Sc2Zn (I4/mmm), (100) surface, 6.5 Å thick film | HSE06 hybrid DFT | theoretical band gap: 0.0 eV
SrMg2SnSi (I4mm) | HSE06 hybrid DFT | theoretical band gap: 0.0 eV
GdPd2Ga3 (P6/mmm) | SOGGA | theoretical band gap: 0.0 eV
CuGa2AsTe2 (I-4m2), (100) surface, 4.2 Å film | HSE12s | theoretical band gap: 1.1 eV
MgNi2Al (Fm-3m), (110) surface, 8.3 Å thick film | HSE06 hybrid DFT | theoretical band gap: 0.0 eV
ScPoBr (Pmmn), 2D sheet, 1-layer | HSE06+D3 | theoretical band gap: 0.9 eV
BaH2TeO2F4 (Pmn2_1), (100) surface, 16.4 Å thick film | HSE06 hybrid DFT | theoretical band gap: 6.4 eV; vs expt.: bulk BaH2TeO2F4 (Pmn21): optical gap = 5.9 eV
Tl2ReCl2Br4 (C2/m), (110) surface, 23.0 Å thick film | HISS (remark: not the ground state) | theoretical band gap: 3.1 eV
fluorite NpO2, (110) surface, 9.4 Å thick film | HISS | theoretical band gap: 3.5 eV; vs expt.: NpO2 (Fm-3m): band gap = 2.85 eV (film, 295 K, optical absorption)
MgNiSi (P4/nmm), (100) surface, 5.8 Å thick film | GGA-PBEsol | theoretical band gap: 0.0 eV
ordered Zr0.5Ti0.5C (R-3m) | HSE06 hybrid DFT | theoretical band gap: 0.0 eV
NaBeSb (P63/mmc) | r2SCAN+D4 | theoretical band gap: 1.2 eV
YbH2O2Cl (P2_1/m) | rev-vdW-DF2 (remark: 4f levels left out) | theoretical band gap: 4.7 eV
Sc3HfC2Sb2 (P3m1), (11-20) surface, 5.1 Å thick film | r2SCAN meta-GGA | theoretical band gap: 0.0 eV
MgZr2As2 (P4/mbm), (101) surface, 12.8 Å thick film | HSE03 | theoretical band gap: 0.0 eV
RhCoP (P4/nmm) | HSE06 hybrid DFT | theoretical band gap: 0.0 eV